Simulation summary

Q: What does r²SCAN give for YScCu5Be2Al3 in C2?
A: The bulk modulus is 116 GPa.

Task: estimate the r²SCAN result for CaY<sub>5</sub>Be<sub>4</sub>P<sub>8</sub>ON<sub>21</sub> in Cm.
Answer: computed band gap 2.82 eV

Task: estimate the r²SCAN result for CoRu<sub>3</sub> in P6<sub>3</sub>/mmc.
Answer: density 11.77 g/cm³, energy above competing phases 128 meV/atom, cohesive energy 5.78 eV/atom and states at Fermi level 0.99 per eV per atom

Task: estimate the r²SCAN result for Zn<sub>24</sub>Se<sub>6</sub>S<sub>17</sub> in I-4m2.
Answer: density 4.42 g/cm³, energy above competing phases 27 meV/atom and cohesive energy 3.04 eV/atom

Task: estimate the r²SCAN result for B1 barium sulfide.
Answer: net moment 0.00 μB per atom

Task: estimate the HSE result for GaSnF<sub>7</sub> in Imma.
Answer: computed least direct gap 6.71 eV

Task: estimate the a hybrid's calculation of manganese's light (HSE06 ΔSCF on r2SCAN+U's structure, scaled to measurement) result for Na6Ag4Mg5Si5O20 in Pc (ion: Mn2+).
Answer: energy of Mn²⁺'s emission 2.34 eV

Q: What does the filling of voids (a learned potential's choice of filling) give for calcite-type FeBO3 in R-3c (element: Li)?
A: The Li atoms taken up per formula unit is 1.

Task: estimate the r²SCAN result for the (110) surface of NaBaSnTaO<sub>6</sub> in F-43m.
Answer: ionization potential 5.86 eV

Task: estimate the RPBE result for the (001) surface of Zr<sub>2</sub>SiAsSe<sub>2</sub> in P-4m2 (slab: large).
Answer: adsorption energy of H by RPBE 0.77 eV, adsorption energy of O by RPBE 0.96 eV and adsorption energy of H less that of O by RPBE -0.19 eV

Q: What does HSE give for CuGaCl<sub>4</sub> in I-4?
A: The computed least direct gap is 3.90 eV and the computed band gap with spin-orbit coupling is 3.83 eV.

Q: What does r²SCAN give for Mg<sub>2</sub>NbN<sub>3</sub> in C2/m?
A: The net moment is 0.00 μB per atom.

Task: estimate the r²SCAN result for CaIn in I4/mmm.
Answer: mean energy of a set of vacancies 1.07 eV

Task: estimate the r²SCAN result for Th<sub>3</sub>Os<sub>4</sub>Si<sub>4</sub> in I-43m.
Answer: bulk modulus 185 GPa

Q: What does r²SCAN give for W5ReSi in P4/nmm?
A: The net moment is 0.00 μB per atom.

Q: What does r²SCAN give for perovskite cadmium hafnate?
A: The bulk modulus is 189 GPa.